{"formula": "TiAl3-type Ga3Ta", "xc": "GGA-PBEsol", "remark": "doubtful", "mean Fermi velocity [10⁵ m/s]": 3.750, "Drude plasma energy (mean over directions) [eV]": 2.637}
{"formula": "greenockite (CdS)", "experiment": "volume = 25.12 Å³/atom (diffraction)", "xc": "GGA-PBEsol", "volume [Å³/atom]": 24.8}